Simulation summary

crystal & space group & method & remark & energy of formation [eV per atom] & measured \\
\hline
HfZrSi₂O₈ & No. 119 & LAK & doubtful: it includes the strain energy of another functional's geometry & -3.51 & - \\
TaRuRhCu & No. 99 & PET-OMat-S (machine-learned potential) & - & -0.28 & - \\
LiAlSi & F-43m & r2SCAN meta-GGA & doubtful: it includes the strain energy of another functional's geometry & -0.25 & - \\
AuCu3-type YSn3 & Pm-3m & revPBE & - & -0.38 & formation enthalpy -209.2 kJ/mol (calorimetry) \\
RuCu & P-6m2 & PET-MAD-S 1.6 (machine-learned potential) & - & 0.29 & - \\
NaNSiO & No. 160 & revPBE & - & -0.46 & - \\
MoTiC2 & R-3m & DFT-LDA & doubtful: it includes the strain energy of another functional's geometry & -0.52 & - \\
TiTaCN & No. 123 & DFT-LDA & - & -1.37 & - \\